Calculated properties

OFR2 gives TiAg2 in Cmcm (remark: not the ground state) a DOS within ~0.2 eV of EF of 0.430 states/eV per atom, a DOS spin polarization near EF of 20.95 % and a maximum site-projected spin moment of 0.544 μ_B.
As measured, AgInTe2 (I-42d) has a band gap of 0.96 eV (chalcopyrite). HISS+SOC gives AgInTe2 (silver indium telluride) in I-42d a calculated bandgap energy of 1.0 eV.
r²SCAN+SOC gives AgCY2 in R-3m a formation energy of -0.4 eV atom⁻¹.
DFT-r2SCAN predicts that HgMn3Se3Te in P3m1 (remark: not the ground state) has a density of 5.394 g/cc, a mean NN distance of 2.612 Å, an a of 4.322 Å, a cell parameter along the c axis of 13.89 Å and a mean Mn-site bond distance (CN = 4) of 2.602 Å.
In experiments on unstrained CFKO3Sr (P-6m2), the optical gap is 6.36 eV (single crystal, UV transmission cut-off wavelength). DFT-PBEsol gives CFKO3Sr in P-6m2 (biaxial ε∥ = -3%, (0001) plane) a calculated minimum direct band gap of 4.234 eV.
DFT-PBEsol predicts that AlAuHf in F-43m (remark: doubtful) has an εs of 25.
DFT (LDA) gives Au3Ca2Si in R-3m an average volume per atom of 19 Å³ per atom.
rev-vdW-DF2 predicts that HfRh6Ta in P4/mmm has a calculated bandgap energy of 0.0 eV.